DFT results

## PdGe2(011) surface (Pnnm, No. 58)
r2SCAN results
specific surface energy: 0.86 J m-2

## Mo3Ta2Si(11-22) surface (P6_3/mmc, No. 194)
r2SCAN+rVV10 results
vacuum work function: 4.17 eV

## LiZn2AlSe4 (I-42m)
r2SCAN results
calculated density: 4.37 g/cm³
energy above the lowest-energy combination of other phases: 6 meV per atom
cohesive energy per atom: 3.33 eV/atom

## ordered In0.5Al0.5O (R-3m, No. 166), vanadium interstitial
r2SCAN results
remark: may include the filling of a band, with the framework broken
binding energy (BE) of one additional V atom: -2.08 eV

## BiPd6Mn (P4/mmm, No. 123)
r2SCAN results
calculated band-gap energy: 0.00 eV

## Cu7PbSr8F32 (Immm, No. 71)
r2SCAN+U results
calculated density: 4.66 g/cm³
energy above the lowest-energy combination of other phases: 23 meV per atom

## MgCdSe2 (I-42d), (103) surface
r2SCAN+rVV10 results
specific surface energy: 0.68 J m-2

## ErRa2O3Cl (P4/nmm, No. 129)
HSE06 results
remark: 4f levels left out
calculated smallest direct gap: 4.93 eV

## Y6SbSe4 (Cmcm)
r2SCAN+rVV10 results
calculated density: 5.81 g/cm³
energy above the lowest-energy combination of other phases: 3 meV per atom
cohesive energy per atom: 5.36 eV/atom
electronic DOS g(E_F): 0.53 per eV per atom

## CuLaTeS (P2_1/c, No. 14)
DD-r2SCANH with spin-orbit coupling results
lowest direct band-to-band transition energy minus band gap in DD-r2SCANH: 0.00 eV

## Sn3Ba2O8 (C2/m, No. 12)
r2SCAN+U results
calculated density: 5.98 g/cm³
energy above the lowest-energy combination of other phases: 46 meV per atom

## ScGeSe3 (R-3)
r2SCAN+rVV10 results
K_0: 32 GPa

## Cu2Ga2Se3S (C2)
HSEsol results
net magnetic moment μ: 0.00 μB per atom

## NdMnO4 (P21/c)
HSE06 results
remark: 4f levels left out
calculated smallest direct gap: 2.98 eV

## Ru2Lu2O7 (Fd-3m, No. 227), bands: r2scan, kelvin: 600
r2SCAN+DMFT on the frontier bands at 600 K, paramagnetic results
E_g from paramagnetic frontier-band DMFT: 1.2 eV
single-axis long-lived local moment of the paramagnetic phase with the frontier bands treated in DMFT: 2 Bohr magnetons

## Sn2Ag3Si3P6 (I-43m, No. 217)
r2SCAN results
heat of formation: -0.17 eV/atom

## CuCd2BSe4 (I-4)
r2SCAN+rVV10 results
elongation of the Wulff shape: 1
average surface energy γ_avg of the Wulff particle: 0.49 J m-2
formation energy of a 5 nm nanoparticle: -0.336 eV/atom
contribution of {001} to the surface area of the equilibrium crystal shape (ECS): 0.0 %

## Y4Ni3Bi8 (P-42m)
r2SCAN+rVV10 results
heat of formation: -0.58 eV/atom

## Al15CrSb12As4 (R3m, No. 160)
HSEsol results
calculated density: 4.23 g/cm³
energy above the lowest-energy combination of other phases: 72 meV per atom

## β-CdP2 (P43212)
HSEsol results
calculated band-gap energy: 2.08 eV
measured: band gap = 2.02 eV (single crystal, 293 K)

## NaCl-type ThAs
r2SCAN results
calculated band-gap energy: 0.00 eV

## Cd2CaP2 (P-3m1, No. 164)
HSE06 results
valence-band N_v*K* at the HSE06 level: 1.4
m_h* in the lightest direction (HSE06): 0.50 m_0
m_h* in the heaviest direction (HSE06): 0.59 m_0
minimum vertical separation between the two highest valence bands near the VBM (HSE06): 0.02 eV
assured N_v*K* for holes (HSE06): 1.4
assured DOS mass m_d* for holes from HSE06: 0.68 m_0

## Hf3ScN2 (P6_3/mmc, No. 194)
r2SCAN results
K_0: 161 GPa

## LuTiSi (P4/nmm)
r2SCAN results
heat of formation: -0.73 eV/atom